HSEsol run on Hg27NS26 in F-43m, cubic finished: energy of formation = -0.19 eV/atom
PBE0 run on Ba2CoZr3F20 in P1, triclinic finished: energy of formation = -3.56 eV/atom
r2SCAN+rVV10 run on InGaTe in Cmcm, orthorhombic finished: energy of formation = -0.20 eV/atom
r2SCAN run on Sr4Ag3In in Pmm2, orthorhombic finished: energy of formation = -0.33 eV/atom
r2SCAN run on ReBe16Sn15As32 in P-4, tetragonal finished: energy of formation = -0.21 eV/atom
r2SCANh run on Na4SiO4 (tetrasodium orthosilicate) in P-1, triclinic finished: energy of formation = -2.29 eV/atom; vs measured: formation enthalpy -2100 kJ/mol, or -2.42 eV/atom (298 K, Kubaschewski's thermochemical tables)
r2SCAN run on Ag2HgSnTe2S2 in C2, monoclinic finished: energy of formation = -0.23 eV/atom
r2SCAN run on FeTa2S6 in P-31m, trigonal finished: energy of formation = -0.94 eV/atom